DFT results

crystal & space group & theory & elastic modulus C33 [GPa] & elastic modulus C44 [GPa] & elastic modulus C66 [GPa] & experiment \\
\hline
wolframite-type MgWO4 & P2/c & DFT-r2SCAN & 303 & 78.3 & 46.2 & - \\
MnB4 & P2_1/c & DFT-PBEsol & 558 & 247 & 244 & - \\
cubic BaZrO3 & Pm-3m & DFT-PBEsol & 324 & 85.5 & 85.5 & - \\
NbIr & P4/mmm & DFT (LDA) & 495 & 153 & 54.9 & - \\
CsCl-type YMg & - & vdW-DF2 & 50.4 & 35.5 & 35.5 & C44 = 39 GPa \\
akimotoite (MgSiO3) & - & MS2 & 371 & 108 & 156 & C33 = 382 GPa (ilmenite, single crystal), C44 = 106 GPa (ilmenite structure, 298 K), C66 = 152 GPa (ilmenite, single crystal) \\
hcp Ru & - & r²SCANh & 733 & 215 & 224 & C33 = 624 GPa (hexagonal, single crystal, 298 K), C44 = 181 GPa (hexagonal, single crystal, 298 K), C66 = 187.4 GPa (hexagonal, single crystal, 298 K) \\
Zr2SnC MAX phase & - & r²SCAN+D3 & 256 & 101 & 88.9 & - \\
rutile MgF2 & P4_2/mnm & r²SCAN0 & 219 & 59.6 & 107 & C33 = 201 GPa (single crystal), C44 = 55.2 GPa (single crystal, 298 K, ultrasonic pulse), C66 = 95.5 GPa (tetragonal, single crystal, 298 K) \\
Ni2SiO4 spinel & - & LAK & 343 & 106 & 106 & C44 = 106 GPa (single crystal, 293 K, Brillouin spectroscopy) \\
Li & Im-3m & DFT-r2SCAN & 14.3 & 11.1 & 11.1 & C44 = 10.8 GPa (single crystal) \\
CaB6 & Pm-3m & DFT-PBEsol & 444 & 38.6 & 38.6 & - \\